First-principles data

Experimentally, MoSeS (Janus 1H monolayer, P3m1) has an optical gap of 1.75 eV (monolayer, 77 K, photoluminescence). Calculations on MoSeS [P3̄m1] with HSE06+D3 yield a calculated energy band gap of 1.01 eV.
With DFT-r2SCAN, we obtain for BaGeN₂ [Pbca] a modulus of rigidity (G) of 54 GPa and an E-modulus of 141 GPa.
With r2SCAN+DMFT at 600 K with a fixed double counting, paramagnetic, we obtain for Fe₅GeB₂ [I4/mcm] (double counting: fixed, kelvin: 600) a DMFT bandgap Eg in the PM phase of 0.0 eV.
With DFT-r2SCAN, we obtain for a neutral copper vacancy defect (Vac_Cu) in CuPtTe₄ [P2/m] a M_tot(with vacancy) − M_tot(pristine) of 0.00 μ_B.
Calculations on a (113)-oriented surface of Pb₅Bi₃ [Amm2] with r2SCAN+rVV10 (remark: perhaps lowered by a distortion) yield a surface energy γ of 0.44 J m⁻².
Calculations on MgZr₃N₄ [I4/mmm] with DFT-PBEsol yield a compression modulus of 243 GPa.
Calculations on a (101̄2)-oriented surface of LiBaSb [P6₃/mmc] with r2SCAN+rVV10 yield a surface energy γ of 0.68 J m⁻².
Calculations on LiPdIn₄ [I4/mcm] with r2SCAN+rVV10 yield a calculated energy band gap of 0.00 eV.
Calculations on Ti₃Ga₂N [P4₁32] with DFT-PBEsol yield a net magnetization of 0.00 μ_B/atom.
Experimentally, Ti2AlN (P63/mmc) has a density of 4.3 g/cm³. With DFT-r2SCAN, we obtain for Ti2AlN [P63/mmc] a ρ of 4.34 g/cm^3, an energy above the convex hull of competing phases of -41 meV atom⁻¹, a cohesive energy (E_coh) of 5.73 eV per atom and a density of states at the Fermi level of 0.46 per eV per atom.
With DFT-r2SCAN, we obtain for SrLaMgSbO₆ [P2₁] a V/N of 12.7 Å^3/atom.
With RPBE, we obtain for a (110)-oriented surface of ordered Ta₀.₅Nb₀.₅ [Pm3̄m] a hydrogen adsorption energy calculated with the RPBE functional of -0.871 eV.
Calculations on YSc₁₅In₃₂O₇₂ [P3] with DFT-r2SCAN yield a calculated energy band gap of 3.04 eV.
Calculations on the (100) surface of WCr2 [I4/mmm] with DFT-r2SCAN yield a work function Φ of 3.76 eV.
With DFT-r2SCAN, we obtain for the (310) surface of β-Ti3Au [Pm-3n] a surface energy γ of 2.18 J m⁻².
With DFT-r2SCAN, we obtain for MnAl2Si [P42/mnm] (elements: metals) an E_form of the lowest-energy stoichiometric antisite pair of 0.45 eV.
With RPBE, we obtain for a (101)-oriented surface of CrFe₁₁Si₄ [P4mm] (slab: large) a hydrogen adsorption energy calculated with the RPBE functional of -0.70 eV, a DFT-RPBE CH₃ adsorption energy of 0.44 eV and a RPBE adsorption energy of H relative to that of CH₃ of -1.14 eV.
Experiment gives AgVP2Se6 (C2) a saturation moment per atom of 0.15 μB (isothermal magnetization). Calculations on AgVP2Se6 [P1] with r2SCAN+U+rVV10 yield a maximum local magnetic moment of 1.91 μ_B, a saturation magnetization of 0.10 T and an energetic preference for ferromagnetism over the lowest-lying alternative ordering of 1 meV per magnetic atom.
With DFT-HSE06, we obtain for Li2MgSi [P-43m] a calculated direct band gap of 0.59 eV.
Calculations on Hf3Pd3Al2 [P63/mcm] with DFT-r2SCAN yield a net magnetization of 0.00 μ_B/atom.
With r2SCAN+U, we obtain for Li₂Fe₃SbO₈ [P6₃mc] a modulus of rigidity (G) of 78 GPa and an E-modulus of 200 GPa.
Calculations on Y2Ti3O9 [Pmc21] with DFT-r2SCAN yield a heat of formation of -3.55 eV per atom.
Calculations on Pd₃Ag [I4/mmm] with DFT-r2SCAN (remark: the magnetic order is undecided) yield a maximum local magnetic moment of 0.28 μ_B, a saturation magnetization of 0.13 T, a spin polarization ratio at the Fermi energy (absolute value) of 39 % and an energetic preference for ferromagnetism over the lowest-lying alternative ordering of 4 meV per magnetic atom.
With DFT-r2SCAN, we obtain for MgTaPt₆ [Fm3̄m] a compression modulus of 251 GPa.